Simulation summary

BaPtC3 (space group P6/mmm, hexagonal) by phonons alone in r2SCAN, at 300 K => electron MFP at room temperature from r²SCAN 36.0 nm
Cs2TeSeS (space group Cm, monoclinic) by r²SCAN => ΔE_f -0.99 eV per atom
Na3PaTe4 (space group I-43m, cubic) by r2SCAN+rVV10 (remark: without LO-TO splitting) => maximum zone-center phonon frequency (no LO-TO splitting) 161 cm-1
ordered SnBr1.75Cl0.25 (space group Pm, monoclinic) by r2SCAN+rVV10 => average volume per atom 30.0 Å3/atom
Li5NdB16O28 (space group P1) by r2SCAN, at 300 K with vibrations => V(300 K) from r2SCAN with phonon contributions 9.76 Å3/atom
cubic perovskite potassium magnesium fluoride by HSE => calculated minimum direct band gap 9.91 eV
K3MgF5 (space group P4/mmm) by r²SCAN => high-frequency relative permittivity 1.95, lowest optical phonon frequency 68 cm-1, highest Γ-point phonon frequency including LO–TO splitting 565 cm-1, reciprocal effective permittivity for polarons (1/ε∞ − 1/ε0) 0.352
PtGaGe (space group Pnma, orthorhombic), wavelength: 633, thickness: 10 by GGA-PBEsol => lowest principal plasma energy 5.93 eV, reflectivity at 633 nm 61 %, −ε_1/ε_2 at 633 nm 0.44, color coordinate L* 80, a* (+ red, − green) 2, colour coordinate b* 2
Rb3NbS4 (space group Pnma, orthorhombic) by r2SCAN+rVV10 => average volume per atom 31.5 Å3/atom
Sr3As11P3 (space group P21, monoclinic) by r2SCAN+rVV10 => min ω_opt(Γ) 29 cm-1, highest Γ-point phonon frequency including LO–TO splitting 360 cm-1
C15 YFe2 (space group Fd-3m) by r²SCAN => average volume per atom 16.6 Å3/atom
RbK3TiS4 (space group R3m, rhombohedral) by HSE => ΔE_f -1.41 eV per atom
Sn2TeBr2 (space group P-3m1, trigonal) by r2SCAN+rVV10 => ΔE_f -0.56 eV per atom
plumboselite (Pb3O2(SeO3)) by HSE => calculated VBM–CBM gap 3.58 eV
HeCs2PdI6 (space group Fm-3m, cubic) by r2SCAN+rVV10 => net magnetization 0.00 Bohr magnetons per atom
TiN (titanium nitride) by r²SCAN => average volume per atom 9.5 Å3/atom; vs experiment: volume = 9.49 Å³/atom (diffraction)